Relaxed structures from a DFT study of Si on S's site in ZnS (F-43m)

They can include metastable forms and reference structures, such as a clean host or a free molecule. Learned potentials proposed many of the starting structures, and made any amorphous part.

A periodic cell (S26SiZn27, charge -2), relaxed in r2SCAN with forces of up to 0.12 eV/Å left:
54
Lattice="-8.0852 0 8.0852 0 8.0852 8.0852 -8.0852 8.0852 0" pbc="T T T"
Zn -5.386 2.705 2.697
Zn -8.093 5.418 2.706
Zn -10.755 8.079 2.702
S -4.039 4.05 4.044
S -6.732 6.719 4.059
S -9.466 9.428 4.08
Zn -8.085 2.699 5.43
Zn -2.694 2.695 5.389
Zn -10.777 5.386 5.391
Zn -5.409 5.405 5.384
Zn -13.466 8.078 5.412
Zn -8.089 8.077 5.365
S -6.714 4.067 6.711
S -9.423 6.725 6.744
S -4.033 6.738 6.728
S -12.089 9.427 6.701
S -6.738 9.429 6.732
S -9.432 12.134 6.735
Zn -10.74 2.699 8.082
Zn -13.462 5.419 8.073
Zn -8.081 5.352 8.085
Zn -16.108 8.136 8.144
Zn -10.802 8.078 8.077
Zn -5.382 8.086 8.078
Zn -13.498 10.742 8.115
Zn -8.087 10.789 8.081
Zn -10.775 13.491 8.099
S -9.459 4.069 9.449
S -12.103 6.715 9.433
S -6.734 6.731 9.431
S -9.434 9.428 9.429
S -4.035 9.429 9.436
Si -14.822 9.477 9.427
S -6.735 12.132 9.431
S -12.093 12.158 9.42
S -9.453 14.798 9.433
Zn -13.536 8.14 10.71
Zn -10.783 5.404 10.761
Zn -8.087 8.086 10.784
Zn -16.14 10.743 10.752
Zn -10.814 10.786 10.783
Zn -13.474 13.443 10.78
S -9.438 6.738 12.133
S -12.114 9.417 12.136
S -6.731 9.429 12.133
S -9.429 12.111 12.13
S -12.128 14.81 12.124
S -14.835 12.157 12.158
Zn -13.469 10.785 13.437
Zn -10.779 8.129 13.472
Zn -16.152 13.49 13.478
S -9.443 9.414 14.812
S -12.123 12.112 14.824
S -14.82 14.799 14.799

A periodic cell (S26SiZn27, charge +2), relaxed in r2SCAN:
54
Lattice="-8.0852 0 8.0852 0 8.0852 8.0852 -8.0852 8.0852 0" pbc="T T T"
Zn -5.36 5.377 0.079
Zn -0.354 2.865 2.587
Zn -5.384 2.69 2.694
Zn -8.003 5.387 2.727
S -4.052 4.059 4.024
S -6.698 6.864 3.961
S -9.453 9.431 3.953
Zn -2.776 2.654 5.344
Zn -5.372 5.5 5.284
Zn -8.069 8.133 5.346
Zn -10.764 5.417 5.404
Zn -8.169 13.406 5.436
Zn -5.238 10.671 5.514
Zn -2.49 7.982 5.585
S -6.846 4.235 6.572
S -9.487 6.86 6.689
S -6.72 9.402 6.745
S -9.443 11.993 6.728
S -4.006 6.658 6.786
S -12.255 9.453 6.75
Zn -5.635 2.829 7.777
Zn -0.223 7.7 7.869
Zn -8.147 5.523 8.012
Zn -10.78 13.357 8.038
Zn -10.832 8.144 8.096
Zn -5.388 8.052 8.082
Zn -8.043 10.729 8.125
Zn -2.733 10.776 8.084
S -9.565 4.21 9.324
S -6.734 6.7 9.425
S -9.415 9.396 9.446
S -4.059 9.416 9.408
S -6.729 12.105 9.444
S -12.204 6.854 9.461
S -9.492 14.694 9.461
S -12.237 11.845 9.585
Si -14.066 10.406 10.13
Zn -2.754 8.07 10.741
Zn -5.38 5.438 10.773
Zn -10.88 5.492 10.777
Zn -8.069 8.053 10.773
Zn -13.303 8.305 10.942
Zn -10.631 10.68 10.931
S -14.672 11.804 11.946
S -9.379 6.656 12.142
S -6.754 9.421 12.105
S -9.4 12.175 12.15
S -12.139 14.806 12.129
S -11.832 9.366 12.41
Zn -5.427 8.086 13.426
Zn -8.079 10.779 13.433
S -12.11 12.169 14.844
S -14.79 14.701 14.771
S -9.281 9.458 14.969

A periodic cell (S26SiZn27, charge +2, atomic moments summing to 1 μB), relaxed in r2SCAN:
54
Lattice="-8.0852 0 8.0852 0 8.0852 8.0852 -8.0852 8.0852 0" pbc="T T T"
Zn -2.701 5.397 2.716
Zn -5.261 7.959 2.832
Zn -0.155 2.918 2.854
S -4.042 4.022 4.036
S -9.41 9.409 4.023
S -6.756 6.716 4.053
Zn -2.696 2.717 5.392
Zn -10.778 5.398 5.389
Zn -5.36 5.397 5.381
Zn -0.023 5.396 5.395
Zn -8.062 8.087 5.425
Zn -2.693 8.07 5.388
Zn -5.378 10.763 5.426
S -6.77 4.064 6.71
S -9.438 6.747 6.733
S -4.038 6.732 6.737
S -6.732 9.427 6.747
S -9.424 12.107 6.739
S -12.154 9.417 6.766
Zn -5.257 2.918 7.954
Zn -0.13 7.962 7.955
Zn -8.078 5.439 8.082
Zn -2.683 5.398 8.056
Zn -10.745 8.093 8.102
Zn -5.389 8.086 8.087
Zn -8.073 10.774 8.094
Zn -2.728 10.763 8.074
Zn -5.394 13.442 8.089
S -9.448 4.053 9.393
S -12.12 6.722 9.41
S -6.735 6.743 9.434
Si -14.791 9.369 9.396
S -9.421 9.428 9.435
S -4.047 9.428 9.431
S -6.736 12.118 9.432
S -12.096 12.149 9.47
S -9.44 14.802 9.454
Zn -5.386 5.441 10.777
Zn -8.081 8.088 10.778
Zn -2.728 8.088 10.76
Zn -10.743 10.766 10.787
Zn -5.398 10.775 10.769
Zn -8.077 13.444 10.775
S -9.429 6.728 12.124
S -12.111 9.444 12.14
S -6.737 9.429 12.119
S -14.78 12.139 12.148
S -9.436 12.134 12.132
S -12.119 14.833 12.136
Zn -5.407 8.092 13.44
Zn -8.09 10.769 13.44
S -9.443 9.444 14.807
S -12.12 12.134 14.819
S -14.798 14.803 14.814

A periodic cell (S26SiZn27, charge +4), relaxed in r2SCAN:
54
Lattice="-8.0852 0 8.0852 0 8.0852 8.0852 -8.0852 8.0852 0" pbc="T T T"
Zn -2.729 5.316 2.648
Zn -0.311 2.87 2.869
Zn -5.162 7.671 2.921
S -4.057 4.017 4.027
S -9.426 9.378 4.05
S -6.797 6.697 4.052
Zn -2.736 2.656 5.339
Zn -5.438 5.319 5.352
Zn -10.774 5.396 5.393
Zn -8.093 8.069 5.427
Zn -0.156 5.512 5.496
Zn -2.615 7.927 5.473
Zn -5.411 10.794 5.636
S -6.81 4.019 6.725
S -9.443 6.725 6.728
S -4.113 6.704 6.705
S -12.116 9.377 6.732
S -9.461 12.073 6.71
S -6.769 9.399 6.758
Zn -5.199 2.885 7.745
Zn -0.288 7.817 7.796
Zn -2.587 5.514 7.929
Zn -8.106 5.42 8.063
Zn -10.745 8.071 8.075
Zn -5.402 8.1 8.099
Zn -2.749 10.746 8.095
Zn -8.078 10.782 8.094
Zn -5.429 13.426 8.1
S -9.436 4.018 9.364
S -12.115 6.696 9.374
S -6.773 6.744 9.396
S -9.414 9.399 9.402
S -4.059 9.413 9.423
S -6.741 12.095 9.431
S -12.219 12.037 9.542
S -9.456 14.806 9.453
Si -13.725 10.612 10.547
Zn -8.072 13.426 10.742
Zn -5.39 5.647 10.783
Zn -8.073 8.098 10.767
Zn -2.737 8.117 10.763
Zn -10.544 10.787 10.76
Zn -5.396 10.762 10.771
S -12.287 9.564 11.975
S -9.468 6.706 12.058
S -6.747 9.414 12.106
S -14.715 12.052 12.054
S -9.413 12.145 12.148
S -12.095 14.85 12.161
Zn -5.411 8.116 13.43
Zn -8.08 10.742 13.417
S -9.485 9.439 14.773
S -12.102 12.15 14.845
S -14.803 14.804 14.8

A periodic cell (S26SiZn27, charge -1, atomic moments summing to 0.6 μB), relaxed in r2SCAN with forces of up to 0.11 eV/Å left:
54
Lattice="-8.0852 0 8.0852 0 8.0852 8.0852 -8.0852 8.0852 0" pbc="T T T"
Zn -5.389 2.697 2.692
Zn -8.089 5.403 2.698
Zn -10.746 8.091 2.683
Zn -5.413 8.087 2.686
S -4.035 4.027 4.047
S -9.397 9.46 4.01
S -6.733 6.698 4.071
Zn -10.778 5.391 5.39
Zn -5.39 5.387 5.388
Zn -13.48 8.089 5.415
Zn -8.076 8.089 5.362
Zn -10.778 10.755 5.388
Zn -8.084 13.472 5.39
S -6.763 4.077 6.709
S -4.038 6.722 6.734
S -9.444 6.765 6.727
S -6.732 9.429 6.732
S -9.436 12.111 6.733
S -12.157 9.46 6.768
Zn -5.467 2.799 8.147
Zn -13.466 5.403 8.081
Zn -8.1 5.412 8.07
Zn -16.143 8.086 8.09
Zn -10.809 8.09 8.094
Zn -5.382 8.085 8.078
Zn -8.082 10.781 8.084
Zn -10.779 13.472 8.086
S -9.45 4.071 9.411
S -12.102 6.702 9.44
S -6.735 6.738 9.433
Si -14.822 9.367 9.431
S -9.435 9.43 9.434
S -4.035 9.429 9.43
S -6.736 12.124 9.431
S -9.454 14.786 9.424
S -12.104 12.156 9.456
Zn -7.999 2.801 10.717
Zn -10.779 5.386 10.775
Zn -8.09 8.085 10.785
Zn -10.799 10.769 10.799
Zn -13.455 13.5 10.795
S -9.432 6.721 12.129
S -12.107 9.403 12.148
S -6.737 9.428 12.131
S -9.434 12.119 12.128
S -12.108 14.852 12.139
S -14.789 12.164 12.158
Zn -10.779 8.091 13.473
Zn -13.451 10.77 13.459
Zn -8.102 10.77 13.491
S -9.448 9.402 14.8
S -12.118 12.118 14.824
S -14.82 14.78 14.793
Zn -10.753 10.767 16.152

A periodic cell (S26SiZn27, charge +1, atomic moments summing to 0.5 μB), relaxed in r2SCAN with forces of up to 0.14 eV/Å left:
54
Lattice="-8.0852 0 8.0852 0 8.0852 8.0852 -8.0852 8.0852 0" pbc="T T T"
Zn -5.396 5.391 0.008
Zn -8.073 5.399 2.684
Zn -2.706 5.381 2.697
Zn -5.32 8.116 2.795
Zn -0.167 2.917 2.859
S -4.039 4.006 4.031
S -6.718 6.718 4.049
S -9.407 9.396 4.016
Zn -2.703 2.691 5.392
Zn -10.778 5.395 5.382
Zn -5.371 5.385 5.368
Zn -2.69 8.022 5.382
Zn -8.043 8.064 5.402
Zn -5.354 10.749 5.42
Zn -8.091 13.468 5.397
S -6.773 4.065 6.695
S -4.04 6.701 6.736
S -9.446 6.758 6.729
S -6.727 9.422 6.74
S -9.427 12.093 6.731
S -12.172 9.418 6.774
Zn -5.327 2.889 7.998
Zn -2.727 10.754 8.05
Zn -8.083 5.431 8.063
Zn -10.775 8.081 8.112
Zn -5.382 8.072 8.073
Zn -8.075 10.768 8.092
Zn -10.76 13.472 8.067
Si -14.727 9.283 9.349
S -9.442 4.034 9.379
S -12.127 6.728 9.447
S -6.736 6.735 9.427
S -9.43 9.427 9.437
S -4.048 9.423 9.418
S -6.739 12.122 9.428
S -9.429 14.812 9.412
S -12.099 12.141 9.46
Zn -2.711 8.068 10.734
Zn -5.377 5.43 10.77
Zn -8.086 8.082 10.777
Zn -10.759 10.769 10.796
Zn -5.402 10.77 10.763
S -9.418 6.698 12.113
S -6.746 9.428 12.12
S -14.77 12.118 12.137
S -9.43 12.147 12.116
S -12.121 14.839 12.132
S -12.06 9.427 12.184
Zn -8.109 10.772 13.442
Zn -5.42 8.082 13.456
S -9.491 9.434 14.754
S -12.129 12.145 14.824
S -14.831 14.812 14.816
Zn -8.172 8.128 16.08

A periodic cell (S26SiZn27, charge +1, atomic moments summing to 1.6 μB), relaxed in r2SCAN:
54
Lattice="-8.0852 0 8.0852 0 8.0852 8.0852 -8.0852 8.0852 0" pbc="T T T"
Zn -2.695 5.397 2.709
Zn -0.094 2.794 2.791
Zn -5.289 7.989 2.792
S -4.043 4.038 4.039
S -6.752 6.726 4.052
S -9.446 9.418 4.059
Zn -2.692 2.723 5.389
Zn -10.778 5.398 5.389
Zn -5.373 5.397 5.387
Zn -0.013 5.397 5.39
Zn -8.082 8.091 5.409
Zn -2.694 8.083 5.389
Zn -5.392 10.779 5.409
S -6.747 4.053 6.723
S -9.43 6.735 6.736
S -4.04 6.739 6.738
S -12.108 9.418 6.72
S -6.738 9.428 6.742
S -9.426 12.124 6.741
Zn -5.29 2.795 7.987
Zn -0.094 7.991 7.987
Zn -8.079 5.411 8.086
Zn -2.691 5.397 8.068
Zn -10.757 8.092 8.084
Zn -5.39 8.092 8.088
Zn -8.08 10.78 8.087
Zn -2.711 10.778 8.088
Zn -5.39 13.456 8.086
S -9.444 4.053 9.418
S -12.114 6.725 9.413
S -6.735 6.739 9.432
S -9.426 9.428 9.429
S -4.042 9.428 9.437
Si -14.821 9.451 9.429
S -12.11 12.139 9.447
S -6.735 12.121 9.431
S -9.44 14.809 9.45
Zn -5.391 5.413 10.777
Zn -8.08 8.091 10.777
Zn -2.713 8.091 10.779
Zn -10.758 10.779 10.776
Zn -5.391 10.78 10.776
Zn -8.08 13.456 10.777
S -9.43 6.739 12.127
S -12.117 9.449 12.135
S -6.731 9.428 12.123
S -14.806 12.139 12.141
S -9.433 12.128 12.131
S -12.124 14.82 12.128
Zn -5.389 8.091 13.453
Zn -8.079 10.779 13.455
S -9.438 9.448 14.814
S -12.121 12.128 14.819
S -14.802 14.809 14.812

A periodic cell (S26SiZn27, charge +3, atomic moments summing to 0.5 μB), relaxed in r2SCAN:
54
Lattice="-8.0852 0 8.0852 0 8.0852 8.0852 -8.0852 8.0852 0" pbc="T T T"
Zn -5.373 5.359 0.067
Zn -8.014 5.375 2.716
Zn -2.787 5.448 2.678
Zn -0.468 2.925 2.835
S -4.055 4.049 4.027
S -6.722 6.846 3.973
S -9.485 9.379 4.034
Zn -5.394 5.466 5.29
Zn -2.77 2.668 5.357
Zn -10.765 5.397 5.404
Zn -8.068 8.099 5.399
Zn -0.163 5.468 5.538
Zn -2.569 7.992 5.509
Zn -5.266 10.68 5.533
S -6.812 4.162 6.631
S -9.46 6.79 6.712
S -12.174 9.392 6.729
S -6.729 9.41 6.747
S -9.435 12.021 6.735
S -4.044 6.681 6.761
Zn -5.352 2.889 7.698
Zn -0.246 7.763 7.86
Zn -2.615 5.4 7.978
Zn -8.121 5.473 8.045
Zn -10.772 8.103 8.099
Zn -5.389 8.079 8.088
Zn -8.036 10.744 8.128
Zn -2.745 10.759 8.082
S -9.527 4.132 9.348
S -6.748 6.722 9.411
S -12.181 6.822 9.432
S -9.405 9.399 9.436
S -4.061 9.42 9.422
S -6.731 12.11 9.445
S -9.467 14.738 9.472
S -12.213 11.906 9.563
Si -13.952 10.524 10.183
Zn -2.769 8.072 10.749
Zn -5.383 5.52 10.755
Zn -8.063 8.075 10.777
Zn -5.392 10.775 10.78
Zn -13.304 8.162 10.918
Zn -10.592 10.688 10.902
S -14.665 11.813 11.895
S -9.404 6.676 12.11
S -6.749 9.423 12.113
S -12.132 14.8 12.145
S -9.393 12.164 12.152
S -11.925 9.395 12.308
Zn -5.429 8.085 13.42
Zn -8.073 10.768 13.44
S -12.118 12.156 14.841
S -14.788 14.75 14.809
S -9.356 9.449 14.895

A periodic cell (S26SiZn27, charge +4), relaxed in r2SCAN with forces of up to 0.20 eV/Å left:
54
Lattice="-8.0852 0 8.0852 0 8.0852 8.0852 -8.0852 8.0852 0" pbc="T T T"
Zn -5.328 2.746 2.689
Zn -7.894 5.426 2.744
Zn -2.618 0.236 2.782
Zn -0.213 3.121 3.096
Zn -5.018 7.859 3.081
S -3.976 4.091 4.051
S -6.684 6.812 4.169
S -9.347 9.535 4.184
Zn -5.237 0.072 5.238
Zn -5.455 5.261 5.348
Zn -10.7 5.483 5.368
Zn -2.688 2.768 5.456
Zn -8.026 8.176 5.545
Zn -5.364 10.871 5.563
S -12.123 9.463 6.738
S -6.775 4 6.755
S -4.022 6.742 6.836
S -9.4 6.79 6.759
S -6.709 9.527 6.847
S -9.471 12.323 6.901
Zn -1.919 6.858 7.674
Zn -3.458 4.637 7.815
Zn -5.773 2.301 8.039
Zn -10.724 2.791 8.135
Zn -13.385 5.442 8.122
Zn -8.044 5.471 8.073
Zn -10.722 8.171 8.072
Si -15.613 8.571 8.061
Zn -5.415 8.199 8.211
Zn -8.069 10.87 8.183
S -12.097 6.839 9.442
S -6.717 6.771 9.441
S -9.421 9.494 9.441
S -3.946 9.493 9.43
S -6.651 12.201 9.438
S -9.349 4.093 9.453
S -12.544 11.762 9.53
S -8.796 15.393 9.478
Zn -10.755 5.449 10.742
Zn -8.042 8.166 10.741
Zn -5.41 5.455 10.791
Zn -10.779 10.803 10.758
S -9.426 12.222 12.018
S -11.996 14.848 12.007
S -9.395 6.785 12.106
S -6.685 9.474 12.086
S -12.081 9.541 12.267
S -14.757 12.272 12.316
Zn -8.038 10.888 13.309
Zn -10.701 8.138 13.372
Zn -8.08 5.563 13.532
S -12.013 12.221 14.847
S -9.248 9.353 14.911
S -14.77 15.018 14.879

A periodic cell (S26SiZn27, charge +3, atomic moments summing to 0.5 μB), relaxed in r2SCAN:
54
Lattice="-8.0852 0 8.0852 0 8.0852 8.0852 -8.0852 8.0852 0" pbc="T T T"
Si -7.797 8.479 2.004
Zn -7.991 5.194 2.802
Zn -5.441 7.942 2.781
S -9.05 9.275 3.667
S -3.975 4.032 3.989
S -6.697 6.558 4.176
Zn -5.389 0.065 5.329
Zn -10.775 5.411 5.392
Zn -5.284 5.299 5.473
Zn -7.967 8.007 5.479
Zn -2.813 2.948 5.578
S -3.976 6.75 6.735
S -9.447 6.777 6.715
S -12.073 9.443 6.715
S -6.707 9.445 6.717
S -9.308 12.167 6.715
S -6.753 4.002 6.773
Zn -5.058 3.012 7.85
Zn -2.605 5.423 8.004
Zn -8.052 5.489 8.046
Zn -13.487 5.413 8.075
Zn -10.736 8.114 8.116
Zn -5.37 8.105 8.052
Zn -8.031 10.764 8.096
S -9.502 4.158 9.321
S -12.188 6.806 9.392
S -6.717 6.785 9.4
S -4.013 9.449 9.382
S -9.411 9.464 9.416
S -6.689 12.112 9.418
S -12.016 12.221 9.444
S -9.239 14.845 9.56
Zn -10.815 5.51 10.732
Zn -5.354 5.504 10.728
Zn -8.065 8.133 10.747
Zn -2.817 8.065 10.712
Zn -10.765 10.75 10.771
Zn -5.361 10.763 10.752
Zn -8.32 3.258 10.956
S -12.237 9.444 12.027
S -9.429 6.781 12.078
S -6.723 9.465 12.098
S -9.475 12.105 12.141
S -14.742 12.23 12.121
S -12.106 14.861 12.14
Zn -10.854 8.105 13.339
Zn -8.047 5.521 13.423
Zn -8.071 10.799 13.414
Zn -13.47 10.791 13.466
S -9.567 9.53 14.674
S -12.17 12.18 14.783
S -14.789 14.901 14.809
Zn -8.166 8.225 15.772
Zn -10.841 10.841 16.112

A periodic cell (S26SiZn27, charge +2), relaxed in r2SCAN:
54
Lattice="-8.0852 0 8.0852 0 8.0852 8.0852 -8.0852 8.0852 0" pbc="T T T"
Zn -5.439 5.441 0.008
Si -7.694 8.503 1.874
Zn -5.574 7.924 2.75
Zn -7.964 5.176 2.873
S -8.964 9.232 3.641
S -3.949 3.951 4.035
S -6.624 6.439 4.268
Zn -2.833 8.011 5.242
Zn -10.784 5.38 5.412
Zn -7.921 7.945 5.437
Zn -5.38 10.747 5.381
Zn -2.779 2.893 5.631
Zn -5.266 5.188 5.555
S -9.428 6.744 6.72
S -6.689 9.391 6.737
S -6.756 3.889 6.848
S -3.95 6.656 6.794
S -12.054 9.386 6.754
S -9.273 12.113 6.758
Zn -8.129 0.441 7.718
Zn -5.043 2.931 7.929
Zn -8.051 5.444 8.062
Zn -5.342 8.048 8.073
Zn -7.995 10.712 8.144
Zn -10.572 13.519 8.098
Zn -10.726 8.037 8.159
S -9.512 4.115 9.32
S -6.706 6.732 9.422
S -12.182 6.76 9.444
S -3.976 9.382 9.41
S -9.408 9.414 9.452
S -6.664 12.077 9.456
S -11.993 12.19 9.479
S -9.188 14.763 9.641
Zn -10.827 5.44 10.746
Zn -10.798 16.106 10.742
Zn -5.339 5.465 10.767
Zn -8.06 8.076 10.775
Zn -10.782 10.69 10.821
Zn -5.329 10.711 10.764
Zn -8.317 3.213 10.95
S -12.272 9.364 12.027
S -9.437 6.717 12.088
S -6.71 9.422 12.116
S -14.755 12.204 12.143
S -9.484 12.066 12.166
S -12.091 14.851 12.155
Zn -8.086 10.753 13.422
Zn -8.039 5.505 13.476
Zn -5.393 8.095 13.455
S -9.673 9.509 14.583
S -12.211 12.174 14.802
S -14.861 14.949 14.86
Zn -10.865 10.805 16.1

A periodic cell (S26SiZn27, charge +2), relaxed in r2SCAN:
54
Lattice="-8.0852 0 8.0852 0 8.0852 8.0852 -8.0852 8.0852 0" pbc="T T T"
Si -7.492 8.828 1.916
Zn -5.488 8.041 2.808
S -8.981 9.221 3.557
S -4.032 3.961 3.988
S -6.716 6.506 4.133
Zn -2.8 7.999 5.321
Zn -5.379 5.234 5.448
Zn -7.98 7.969 5.397
Zn -5.405 10.761 5.403
Zn -2.91 2.888 5.6
S -4.049 6.629 6.742
S -9.478 6.767 6.684
S -12.147 9.378 6.737
S -6.739 9.388 6.708
S -9.383 12.071 6.711
S -6.831 3.936 6.773
Zn -5.192 2.9 7.892
Zn -8.11 5.457 8.029
Zn -5.397 8.038 8.043
Zn -2.806 10.783 8.008
Zn -10.78 8.053 8.128
Zn -8.069 10.706 8.095
Zn -10.75 13.414 8.068
Zn -5.46 13.516 8.086
S -9.562 4.131 9.311
S -6.767 6.735 9.407
S -12.224 6.786 9.435
S -9.461 9.415 9.429
S -4.058 9.399 9.382
S -6.741 12.079 9.403
S -9.374 14.716 9.422
S -12.131 12.099 9.469
Zn -2.741 8.007 10.629
Zn -10.879 5.462 10.738
Zn -5.382 5.474 10.747
Zn -5.425 10.718 10.734
Zn -8.127 8.072 10.764
Zn -10.806 10.705 10.81
Zn -8.082 13.333 10.813
Zn -8.393 3.287 10.986
S -9.473 6.7 12.097
S -12.205 9.391 12.125
S -6.778 9.417 12.097
S -9.504 12.093 12.13
S -12.116 14.875 12.108
S -14.784 12.211 12.152
Zn -5.455 8.088 13.421
Zn -8.159 10.731 13.417
Zn -8.097 5.476 13.494
Zn -10.821 13.48 13.454
S -9.622 9.448 14.684
S -12.209 12.183 14.8
S -14.884 14.91 14.844
Zn -8.276 8.233 15.982

A periodic cell (S26SiZn27, charge +2, atomic moments summing to 1 μB), relaxed in r2SCAN with forces of up to 0.15 eV/Å left:
54
Lattice="-8.0852 0 8.0852 0 8.0852 8.0852 -8.0852 8.0852 0" pbc="T T T"
Zn -5.389 5.372 0.019
Si -7.44 9.094 2.077
Zn -5.345 7.958 2.862
S -9.051 9.253 3.682
S -4.01 3.991 3.982
S -6.723 6.553 4.084
Zn -5.338 5.287 5.413
Zn -7.976 7.993 5.413
Zn -2.697 8.051 5.412
Zn -5.352 10.759 5.427
Zn -2.786 2.845 5.495
S -6.773 3.99 6.745
S -4.021 6.654 6.736
S -9.432 6.758 6.704
S -12.078 9.389 6.709
S -6.695 9.385 6.723
S -9.356 12.068 6.726
Zn -5.133 2.921 7.845
Zn -8.058 5.465 8.048
Zn -5.349 8.046 8.068
Zn -0.15 7.963 8.06
Zn -10.731 8.074 8.12
Zn -8.034 10.708 8.092
Zn -2.707 10.767 8.069
Zn -10.786 13.369 8.053
S -9.51 4.173 9.346
S -6.707 6.731 9.427
S -12.168 6.781 9.43
S -9.404 9.406 9.442
S -4.003 9.391 9.41
S -6.705 12.066 9.419
S -9.46 14.642 9.435
S -12.118 12.068 9.49
Zn -2.7 7.996 10.693
Zn -5.377 10.71 10.744
Zn -8.081 3.28 10.801
Zn -10.81 5.476 10.79
Zn -5.332 5.462 10.778
Zn -8.066 8.066 10.781
Zn -10.749 10.706 10.809
Zn -8.076 13.337 10.783
S -9.423 6.742 12.142
S -6.726 9.41 12.118
S -12.126 9.402 12.158
S -9.444 12.067 12.154
S -14.714 12.257 12.235
S -12.074 14.844 12.15
Zn -5.407 8.077 13.444
Zn -8.076 5.473 13.531
Zn -8.092 10.715 13.458
Zn -10.764 13.453 13.478
S -9.442 9.409 14.841
S -12.12 12.138 14.836
S -14.797 14.867 14.885

A periodic cell (S26SiZn27, charge +4), relaxed in r2SCAN with forces of up to 0.11 eV/Å left:
54
Lattice="-8.0852 0 8.0852 0 8.0852 8.0852 -8.0852 8.0852 0" pbc="T T T"
Si -7.965 8.405 2.468
Zn -4.904 7.83 2.944
S -6.897 6.991 3.812
S -4.001 4.046 3.993
S -9.44 9.344 4.025
Zn -10.763 5.384 5.391
Zn -2.762 2.783 5.475
Zn -5.139 5.232 5.561
Zn -8.114 8.136 5.63
S -6.724 4.062 6.708
S -3.986 6.813 6.713
S -12.095 9.383 6.74
S -9.373 12.13 6.724
S -9.426 6.693 6.753
S -6.69 9.452 6.757
Zn -5.094 2.954 7.827
Zn -2.779 5.296 7.938
Zn -8.041 5.431 8.102
Zn -10.699 8.085 8.109
Zn -5.401 8.087 8.106
Zn -8.064 10.763 8.1
Zn -5.352 13.422 8.081
S -9.394 4.014 9.373
S -12.059 6.678 9.387
S -6.702 6.727 9.428
S -9.381 9.414 9.429
S -4.057 9.465 9.395
S -6.7 12.108 9.41
S -12.068 12.145 9.459
S -9.324 14.975 9.534
Zn -8.071 13.281 10.747
Zn -10.671 5.386 10.751
Zn -5.401 5.406 10.768
Zn -8.042 8.077 10.768
Zn -2.978 8.109 10.813
Zn -10.676 10.772 10.752
Zn -5.398 10.769 10.776
Zn -8.165 2.892 10.856
S -9.382 6.724 12.118
S -6.7 9.415 12.109
S -12.057 9.497 12.137
S -14.762 12.074 12.113
S -9.408 12.125 12.145
S -12.151 14.768 12.162
Zn -10.677 8.132 13.418
Zn -5.399 8.09 13.446
Zn -8.018 10.769 13.404
Zn -16.111 13.466 13.418
Zn -13.438 10.785 13.511
S -9.405 9.508 14.795
S -12.097 12.126 14.807
S -14.754 14.769 14.81
Zn -8.274 7.877 15.763
Zn -10.797 10.797 16.152

A periodic cell (S26SiZn27, charge +3, atomic moments summing to 0.5 μB), relaxed in r2SCAN:
54
Lattice="-8.0852 0 8.0852 0 8.0852 8.0852 -8.0852 8.0852 0" pbc="T T T"
Si -7.784 8.391 2.001
Zn -5.428 7.893 2.785
S -9.011 9.222 3.659
S -3.958 3.992 4.013
S -6.677 6.512 4.194
Zn -5.377 0.032 5.343
Zn -10.773 5.38 5.414
Zn -5.378 10.757 5.394
Zn -5.271 5.255 5.495
Zn -7.944 7.968 5.49
Zn -2.83 2.929 5.634
S -9.435 6.747 6.728
S -6.698 9.412 6.738
S -9.301 12.124 6.749
S -6.744 3.966 6.806
S -3.967 6.702 6.762
S -12.073 9.403 6.751
Zn -5.058 2.972 7.892
Zn -10.675 13.472 8.043
Zn -8.051 5.457 8.072
Zn -10.719 8.076 8.138
Zn -5.359 8.068 8.072
Zn -8.021 10.724 8.132
Zn -2.745 10.798 8.052
Zn -5.391 13.46 8.093
S -9.488 4.114 9.342
S -6.708 6.749 9.421
S -12.166 6.756 9.412
S -9.402 9.42 9.449
S -4.003 9.409 9.407
S -6.671 12.073 9.445
S -12.013 12.183 9.479
S -9.238 14.778 9.604
Zn -2.798 8.033 10.738
Zn -10.794 5.464 10.753
Zn -5.355 5.47 10.758
Zn -8.057 8.085 10.778
Zn -10.76 10.707 10.801
Zn -5.346 10.724 10.781
Zn -7.983 13.224 10.923
Zn -8.321 3.217 10.987
S -12.239 9.398 12.043
S -9.425 6.74 12.109
S -6.718 9.429 12.123
S -14.744 12.194 12.147
S -9.473 12.058 12.178
S -12.094 14.831 12.159
Zn -10.859 8.064 13.361
Zn -8.062 10.759 13.448
Zn -8.045 5.478 13.455
S -9.563 9.485 14.694
S -12.159 12.136 14.806
S -14.779 14.864 14.823
Zn -8.122 8.222 15.781
